Calculated properties

crystal & space group & system & theory & remark & result & measured \\
\hline
CaAg & Cmcm & (001) surface, 4.7 Å film & GGA-PBE & doubtful & density of states within about 0.2 eV of the Fermi level 0.384 states/eV per atom & - \\
WC-type niobium(III) nitride & P$\bar{6}$m2 & - & WC & - & density of states within about 0.2 eV of the Fermi level 0.118 states/eV per atom & - \\
θ-tantalum(III) nitride & - & - & GGA-PBE & - & density of states within about 0.2 eV of the Fermi level 0.034 states/eV per atom & - \\
D0a AlCu$_3$(100) surface & - & 6.3 Å film & r²SCAN & - & density of states within about 0.2 eV of the Fermi level 0.408 states/eV per atom & - \\
AgPbSn(110) surface & Fmmm & 9.9 Å film & GGA-PBEsol & doubtful & density of states within about 0.2 eV of the Fermi level 0.450 states/eV per atom & - \\
TiN (titanium(III) nitride) & - & (11$\bar{2}$0) surface slab, about 7 Å thick, with Mo for the outermost Ti & GGA-PBEsol & - & density of states within about 0.2 eV of the Fermi level 0.671 states/eV per atom & - \\
NiPtSi$_2$(100) surface & Pmn2$_1$ & 10.5 Å film & revPBE & - & density of states within about 0.2 eV of the Fermi level 0.354 states/eV per atom & - \\
TaMoS4 & Pm & sheet, 2 layers & r2SCAN+rVV10 & - & density of states within about 0.2 eV of the Fermi level 0.397 states/eV per atom & - \\
full-Heusler Co$_2$GeMn(110) surface & - & 8.0 Å film & GGA-PBEsol & - & density of states within about 0.2 eV of the Fermi level 0.721 states/eV per atom; spin polarisation near the Fermi level 19.12 %; largest spin moment on one atom 3.409 μB & - \\
AgCuPdSn(100) surface & Pmn2$_1$ & 9.0 Å film & MS2 & - & density of states within about 0.2 eV of the Fermi level 0.378 states/eV per atom & - \\
TiAu2 & - & (001) film, about 13 Å thick & LDA (VWN) & - & density of states within about 0.2 eV of the Fermi level 1.109 states/eV per atom; largest spin moment on one atom 0.001 μB & - \\
ZrWN2 & P-6m2 & (11-20) surface, 3.6 Å film & r2SCAN+rVV10 & - & density of states within about 0.2 eV of the Fermi level 0.456 states/eV per atom & - \\
Ge$_2$NiPd(100) surface & Pmn2$_1$ & 3.5 Å film & LDA & - & density of states within about 0.2 eV of the Fermi level 0.649 states/eV per atom & - \\
CoMoTa$_2$(110) surface & Fm$\bar{3}$m & 4.4 Å film & GGA-PBE & - & density of states within about 0.2 eV of the Fermi level 1.304 states/eV per atom & - \\
4H-niobium(IV) selenide & P$\bar{6}$m2 & two-dimensional structure, 3 layers & PBE+D3(BJ) & - & density of states within about 0.2 eV of the Fermi level 0.860 states/eV per atom & - \\
ordered PtGe$_{0.5}$Si$_{0.5}$(010) surface & Pmc2$_1$ & 6.0 Å film & GGA-PBEsol & - & density of states within about 0.2 eV of the Fermi level 0.539 states/eV per atom & - \\
Si$_2$VZr & Pmn2$_1$ & - & LDA & - & density of states within about 0.2 eV of the Fermi level 0.666 states/eV per atom & - \\
Co$_2$Si$_2$TaTi(100) surface & Pmn2$_1$ & 7.3 Å film & GGA-PBEsol & - & density of states within about 0.2 eV of the Fermi level 1.077 states/eV per atom & - \\
Ni (nickel) & Fm$\bar{3}$m & - & GGA-PBE & - & density of states within about 0.2 eV of the Fermi level 1.606 states/eV per atom; mean Fermi velocity 2.919 10⁵ m/s; spin polarisation near the Fermi level -79.59 %; largest spin moment on one atom 0.659 μB & ordered moment = 0.6 μB (for Ni, reduced to saturation at 0 K) \\
Al$_3$Ir(010) surface & C2/m & 4.4 Å film & GGA-PBEsol & - & density of states within about 0.2 eV of the Fermi level 0.726 states/eV per atom & - \\
hcp gold & P6$_3$/mmc & - & LDA & - & density of states within about 0.2 eV of the Fermi level 0.300 states/eV per atom; mean Fermi velocity 12.85 10⁵ m/s & - \\
3R-niobium(IV) sulfide & - & two-dimensional structure, 1 layer & optB88-vdW & - & density of states within about 0.2 eV of the Fermi level 0.962 states/eV per atom & - \\
rutile VO2 & P42/mnm & - & AM05 & - & density of states within about 0.2 eV of the Fermi level 0.528 states/eV per atom; spin polarisation near the Fermi level 76.00 %; largest spin moment on one atom 0.991 μB & - \\
TiIrO4 & Cmmm & (100) surface, 9.5 Å film & r2SCAN+D3(BJ)-ATM & - & density of states within about 0.2 eV of the Fermi level 0.522 states/eV per atom & - \\